Calculated properties

Compound	Symmetry	experiment	Functional	Result
Ca5Mn2O7	P-1, #2	-	r²SCAN+U	E_form -2.90 eV/atom
BaBiBS4	C2/m, #12	volume 24.76 Å³/atom (293 K, diffraction)	r²SCAN	mean atomic volume 25.6 Å³ per atom
Ag3HgVO4	P1	-	HSE06	calculated min. direct gap 2.36 eV
K2Ca2Fe4O9	P4/mmm	-	r²SCAN	mean atomic volume 12.7 Å³ per atom
bonshtedtite (Na3Fe(CO3)(PO4))	-	volume 11.75 Å³/atom (300 K, diffraction)	r²SCAN+U	mean atomic volume 11.6 Å³ per atom
Li2MnO2	Immm, #71	-	HSE06	calculated bandgap 2.51 eV
Ti6Pt2B	P-62m, #189	-	GGA-PBE	E_form -0.55 eV/atom
MnO	F-43m	-	r²SCAN+U	electron effective mass m* 0.36 mₑ
Ce2OsIr3Si4	P-4m2, #115	-	GGA-PBE	largest atom-resolved magnetic moment 0.52 μB; net magnetization 0.08 T; magnitude of the spin polarization at the Fermi level 38 %; magnetic energy difference ΔE = E_other − EFM (lowest-energy other order) 4.8 meV per magnetic atom
AgVOF5	Imm2	-	r²SCAN+rVV10	theoretical density 4.14 g/cc; decomposition energy ΔEd (compound minus competing phases) 108 meV atom⁻¹; cohesive energy 4.19 eV/atom
AuTeI	P21/c	-	r²SCAN+D3	theoretical density 7.57 g/cc; decomposition energy ΔEd (compound minus competing phases) -30 meV atom⁻¹
CaSc3ZrSi5	P21/m	-	GGA-PBE	calculated bandgap 0.00 eV
AcBC2N2	P-1, #2	-	GGA-PBEsol	calculated bandgap 0.43 eV
Bi2MnFeO6	P1, #1	-	r²SCAN+U	E_form -1.59 eV/atom
TlMn3O6	Cm, #8	-	r²SCAN+rVV10	theoretical density 5.49 g/cc; decomposition energy ΔEd (compound minus competing phases) 49 meV atom⁻¹; cohesive energy 4.86 eV/atom
GeAs2Te4	R3m, #160	GeAs2Te4 (trigonal, R-3m): density 6.26 g/cm³ (X-ray density)	vdW-DF3-opt2	theoretical density 6.24 g/cc; decomposition energy ΔEd (compound minus competing phases) 2 meV atom⁻¹
Rb4CoH6	Im-3m	-	r²SCAN	theoretical density 2.55 g/cc; cohesive energy 2.16 eV/atom; density of states at the Fermi level 0.17 per eV per atom
MgSb2O6	P-31m, #162	MgSb2O6 (P42/mnm): band gap 4.05 eV (powder, UV-vis diffuse reflectance)	HSE06	calculated bandgap 4.23 eV
Na5Ni3F18	P312, #149	-	r²SCAN+U	theoretical density 3.29 g/cc; decomposition energy ΔEd (compound minus competing phases) 66 meV atom⁻¹; density of states at the Fermi level 0.43 per eV per atom
Sr2Cd3I10	R-3m, #166	-	HSE06+D3	calculated bandgap 3.38 eV
LiV2O5	Cmc21	LiV2O5 (Cmcm): volume 12.53 Å³/atom (diffraction)	r²SCAN+U+rVV10	mean atomic volume 12.3 Å³ per atom
NbI3Br	C2/m	-	HSE06	calculated bandgap 1.46 eV
wurtz-stannite Li2CdSnS4	-	band gap 3.26 eV (powder, diffuse reflectance)	GGA-PBE	calculated min. direct gap 1.92 eV
Sc5Re2C7	Cmmm, #65	-	r²SCAN	E_form -0.61 eV/atom